Simulation summary

When In2GaAs3 (Imm2) is calculated with PBEsol, the lowest optical-branch frequency at the BZ center (negative for an imaginary mode) is 52.55 cm⁻¹.

When fluorite-type O2Si is calculated with SCAN (remark: doubtful: it includes the strain energy of another functional's geometry), the energy per atom referenced to the C2221 structure is 1283 meV/atom.

When ThCr2Si2-type Co2LaSi2 is calculated with PBE, the density ρ is 6.440 g/cc, the average nearest-neighbor distance ⟨dNN⟩ is 2.463 Å, the lattice parameter along the a axis is 3.970 Å, the c is 10.24 Å and the Co-site bond length averaged over the 4 nearest neighbours is 2.293 Å. Experiment gives it a = 4.018, c = 10.08 Å (diffraction).

When O6Si2Sn (C2) (under uniaxial strain of +1% in the [100] direction) is calculated with LDA, the maximum distance from Si to its first-shell neighbors is 1.634 Å and the strain averaged over the two transverse directions is -0.339 %.